compound, space group, case, method, volume [Å3/atom], expt.
orthorhombic C₂MoTa, "Imm2, no. 44", -, DFT (PBE), 11, -
Ba4Zn2AsPBi2, Cm, -1.5% biaxial strain in the (001) plane, DFT (PBE), 34, -
cubic GaIn₃P₄, "P4̄3m, no. 215", -, PET-OMAD-S (machine-learned potential), 24, -
hexagonal B₂NSb, "P6̄m2, no. 187", -, r2SCAN+rVV10, 16, -
low quartz (silicon(IV) oxide), -, -, rigid-ion Morse (force field), 13, "volume = 12.56 Å³/atom (298 K, diffraction)"
orthorhombic barium lead oxide, "Imma, no. 74", "ε_[100] = -0.5%, uniaxial", PET-OMAD-S (machine-learned potential), 16, unstrained BaPbO3 (Imma): volume = 15.44 Å³/atom (diffraction)
rock-salt TaC, Fm-3m, at 3 GPa, DFT (PBEsol), 11, TaC (Fm-3m) at ambient pressure: volume = 11.04 Å³/atom (diffraction)
cubic F₆HfMn, "Fm3̄m, no. 225", -, DFT (PBE), 18, -
trigonal Mg₃S₅SeZn₃, "P3m1, no. 156", -, PBEsol+U, 21, -
monoclinic AlB₃P₄, "C2/m, no. 12", -, r2SCAN+D3(BJ), 16, -
trigonal GaInN₂, "P3m1, no. 156", -, DFT (PBE), 14, -
SnCdS2, P4/mmm, -, MACE-MPA-0 (machine-learned potential), 23, -
TiSi2, Fm-3m, -, PW91, 18, TiSi2 (Fddd): volume = 14.14 Å³/atom (diffraction)
Au2In2SnSb, P-4m2, -, RPBE, 27, -
sulvanite-type Cu3TaSe4, P-43m, +1.6% uniaxial strain along [111], r2SCAN meta-GGA, 23, -
orthorhombic Ag₄AuCuIn₂, "Pmm2, no. 25", -, r2SCAN meta-GGA, 18, -
YIn2GaO6, R3, +1% uniaxial strain along [1-100], PET-OMat-S+D3(BJ) (machine-learned potential), 13, -
WSe3, P4/ncc, -, revTPSS, 30, -
orthorhombic O₆Si₂Ti, "C222, no. 21", "ε_[010] = -1.6%, uniaxial", PET-OMat-S (machine-learned potential), 16, -
monoclinic Ir₃SeTe₅, "Cm, no. 8", +0.8% equibiaxial strain in (010), PET-MAD-S 1.6 (machine-learned potential), 24, -
corundum-type diindium trioxide, "R3̄c, no. 167", -1% equibiaxial strain in (101̄0), SevenNet-0 (machine-learned potential), 13, unstrained In2O3 (R-3c): volume = 12.61 Å³/atom (diffraction)
rock-salt CaSe, Fm-3m, -, r2SCAN meta-GGA, 26, -
monoclinic InNa₅S₄, "P2₁/m, no. 11", +0.75% equibiaxial strain in (010), DFT (PBEsol), 23, -
tetragonal B₂Fe₂Y, "I4/mmm, no. 139", -3% equibiaxial strain in (100), MACE-MPA-0 (machine-learned potential), 12, -